PET-OMat-S (machine-learned potential) run on ordered Al0.75Ga0.25P (P-43m) finished: volume per atom = 21 Å^3/atom
GW (G₀W₀@PBE) run on CaF2 (Fm-3m) finished: calculated direct gap E_g,dir = 10.98 eV [experiment: smallest direct gap = 11.7 eV (fluorite, single crystal, Γ15-Γ1 interband transition, above exciton peak, reflection spectra)]
PBE+D3(BJ) run on Mg4ZnO5 (I4/m) finished: electron effective mass m* = 0.31 mₑ
PBE run on V2MnCoSb2 (R3m) finished: E_form = -0.2 eV per atom
r²SCAN run on HfZr2TiO8 (Cmm2), -4.5% biaxial strain in the (001) plane, other dimensions held finished: mean nearest-neighbor separation = 1.955 Å, shortest O nearest-neighbour distance = 1.902 Å, distance from O to its farthest first-shell neighbor = 2.080 Å
HSE06@PBE run on MgSiP2 (Pna2_1) finished: calculated direct gap E_g,dir = 2.678 eV [experiment: MgSiP2 (chalcopyrite, I-42d): band gap = 2.34 eV (UV-vis-NIR transmittance)]
PBE run on GaN, sheet finished: ionization potential = 5.3 eV
HSE06@PBE run on HfSi2O6 (C222), +5.4% shear strain between [100] and [010] finished: calculated direct gap E_g,dir = 6.973 eV
PET-OMAD-S (machine-learned potential) run on CaHfAu8Sb4 (C2/m) finished: E_form = -0.2 eV per atom
optB88-vdW run on TaAs (P-6m2) finished: E_form = -0.5 eV per atom
SevenNet-l3i5 (machine-learned potential) run on CuZnSi2O6 (R3) finished: B_0 = 177 GPa
PBEsol run on TlLi3H8N4 (I-4) finished: E_form = -0.4 eV per atom